First-principles data

r2SCAN run on Mg3Pd5 (Cmmm) finished: ⟨V_Bader⟩(Mg) = 5.4 Å³, ⟨V_Bader⟩(Pd) = 21.4 Å³
r2SCAN run on BaNd2In2O7 (P42/mnm, tetragonal) finished: modulus of the indium nuclear quadrupole coupling e²Qq/h = 89.6 MHz, highest nuclear quadrupole resonance frequency of indium = 14.7 MHz
r²SCAN+rVV10 run on AgSn3Se4 (I4/mmm, tetragonal) finished: real relative permittivity (n² − k²) at 633 nm = 14, ε″(633 nm) = 25
r2SCAN run on VAgAl (P4/nmm, tetragonal) finished: EFG tensor eigenvalue Vzz for Al = -0.71 ×10²¹ V/m², asymmetry parameter of the electric field gradient at Al = 0.00, modulus of the aluminum nuclear quadrupole coupling e²Qq/h = 2.53 MHz, highest nuclear quadrupole resonance frequency of aluminum = 0.759 MHz
r²SCAN+U run on Na2Cu5Si4O14 (P-1) finished: ΔHf = -2.1 eV/atom
r2SCAN run on Zr6AgSb2 (P-62m, hexagonal) finished: ⟨V_Bader⟩(Zr) = 18.7 Å³, ⟨V_Bader⟩(Ag) = 26.2 Å³, ⟨V_Bader⟩(Sb) = 31.4 Å³
r²SCAN shifted to the HSE06 gap run on Mg2C3 (C2/m, monoclinic) finished: refractive index n along [010] at λ = 589 nm = 2.26, 589 nm refractive index along an indicatrix axis inclined at 25° to a = 2.40, refractive index at 589 nm at 39° to the c axis = 3.66
r2SCAN run on LaNiPO (P4/nmm) finished: atomic volume = 17 Å³/atom [experimental value: volume = 16.58 Å³/atom (296 K, diffraction)]
HSE06 run on Ba6AsS4 (Cmcm) finished: theoretical bandgap = 0.0 eV
r²SCAN+rVV10 run on C10H12La2O16 (P21/c, monoclinic) finished: electron band mass = 21.00 m₀
HSE06 run on Ag5AsSe6 (C2/m, monoclinic) finished: theoretical bandgap = 0.0 eV
r2SCAN run on TiPdSi (P21/m, monoclinic) finished: absorption cross section per unit volume of a small sphere in water from 400 to 700 nm = 14 μm²/μm³, absorption cross section per unit volume of a small sphere in water from 700 to 1350 nm = 3.4 μm²/μm³
r2SCAN run on Ba4AlSi3 (Pmm2) finished: net magnetization = 0.031 T, spin polarisation at the Fermi level = -34 %
r²SCAN+rVV10 run on Sr4PS2 (Cmcm, orthorhombic) finished: logarithmic volume derivative of the magnetic moment = -0.05, incompressibility K = 42.8 GPa
r2SCAN run on Sc9Zr4In11 (Cmmm, orthorhombic) finished: net spin moment = 0.0 Bohr magnetons per atom
r2SCAN run on TiCrB2 (Amm2, orthorhombic) finished: lightness in the CIE L*a*b* color space = 75, colour parameter a* = 4, CIELAB yellow-blue coordinate b* = 0.00, CIELAB chroma C* = 4